Within MACE-MPA-0 (machine-learned potential), Na₃S₂Se [No. 123] is found to have a min. optical phonon freq. at Γ (imag. as negative) of 41.39 cm-1. Within MACE-MPA-0 (machine-learned potential), Hf₂LaNaSe₆ [No. 38] is found to have a min. optical phonon freq. at Γ (imag. as negative) of -45.09 cm-1. CrFeZn2 [P4/mmm] was studied in PET-OMat-S (machine-learned potential) (remark: not the ground state), where its min. optical phonon freq. at Γ (imag. as negative) equals 164.0 cm-1. Within SevenNet-l3i5 (machine-learned potential), GaInSe₃ [No. 167] is found to have a min. optical phonon freq. at Γ (imag. as negative) of -79.92 cm-1. Within PBEsol, Cd₂Mg₂Se₃Te [No. 160] is found to have a min. optical phonon freq. at Γ (imag. as negative) of 26.52 cm-1. AlGaN₂ [No. 156] (-2.25% strain applied along the [11-20] axis) was studied in LDA, where its min. optical phonon freq. at Γ (imag. as negative) equals 179.3 cm-1, its relative permittivity ε_r (electronic contribution, averaged over directions) equals 4.985 and its directionally averaged long-wavelength refractive index equals 2.233. In experiments on Al0.5Ga0.5N (alloy, P63mc), the electronic permittivity is 4.4 (film, in the basal plane, infrared ellipsometry). Al₂Ga [No. 164] was studied in PBE, where its min. optical phonon freq. at Γ (imag. as negative) equals 61.58 cm-1. Within PBE, SiO₂ (silica) [No. 155] is found to have a min. optical phonon freq. at Γ (imag. as negative) of 54.37 cm-1. Within MACE-MPA-0 (machine-learned potential), Pb₄SSe₄TeZn₂ [No. 38] is found to have a min. optical phonon freq. at Γ (imag. as negative) of -119.1 cm-1. GaInO₃ [No. 161] was studied in PBE, where its min. optical phonon freq. at Γ (imag. as negative) equals 127.5 cm-1. Within MACE-MPA-0+D3(BJ) (machine-learned potential), Sc3In2N5 [R-3m] (+0.75% biaxial strain in the (0001) plane) is found to have a min. optical phonon freq. at Γ (imag. as negative) of 76.98 cm-1. Within PET-OMat-S (machine-learned potential), FeMn [No. 123] is found to have a min. optical phonon freq. at Γ (imag. as negative) of 187.1 cm-1. Within SevenNet-l3i5+D3(BJ) (machine-learned potential), La2O2Te [I4/mmm] is found to have a min. optical phonon freq. at Γ (imag. as negative) of 75.97 cm-1. MgCd2SeTe2 [Cm] (+1.5% uniaxial strain along [010]) was studied in PBEsol, where its min. optical phonon freq. at Γ (imag. as negative) equals 39.14 cm-1. Cu₂GaO₄Sc [No. 164] was studied in MACE-MPA-0+D3(BJ) (machine-learned potential), where its min. optical phonon freq. at Γ (imag. as negative) equals 45.06 cm-1. Within PET-MAD-S 1.6+D3(BJ) (machine-learned potential), cinnabar (mercury sulfide) is found to have a min. optical phonon freq. at Γ (imag. as negative) of 38.45 cm-1. GeSi3 [P2/m] (+2.4% biaxial strain in the (001) plane, other dimensions held) was studied in Tersoff (force field), where its min. optical phonon freq. at Γ (imag. as negative) equals 130.3 cm-1. Within PET-MAD-S 1.6 (machine-learned potential), MgZrRuIn [P4mm] is found to have a min. optical phonon freq. at Γ (imag. as negative) of 104.7 cm-1. C [Fd-3m] (-2% uniaxial strain along [001]) was studied in MACE-MPA-0 (machine-learned potential), where its min. optical phonon freq. at Γ (imag. as negative) equals 1169 cm-1. ferroelectric LiNbO3 [R3c] (-0.5% uniaxial strain along [11-20]) was studied in PET-OMAD-S (machine-learned potential), where its min. optical phonon freq. at Γ (imag. as negative) equals 156.9 cm-1. Al₂CoTi [No. 160] was studied in EAM (force field) (remark: doubtful: it relaxed to a cell whose proportions differ from the given one's by over 8%), where its min. optical phonon freq. at Γ (imag. as negative) equals 93.78 cm-1. Ca2Sc2CAs2 [P-6m2] (+3.6% uniaxial strain along [0001], other dimensions held) was studied in PBE, where its min. optical phonon freq. at Γ (imag. as negative) equals 71.62 cm-1. Li₂MnN₂ [No. 164] (+1.5% strain applied along the [1-100] axis) was studied in PBEsol, where its min. optical phonon freq. at Γ (imag. as negative) equals 299.5 cm-1. Within GFN1-xTB (tight binding), zincblende aluminum arsenide (-3% biaxial (001) strain at constant perpendicular cell length) is found to have a min. optical phonon freq. at Γ (imag. as negative) of 378.9 cm-1.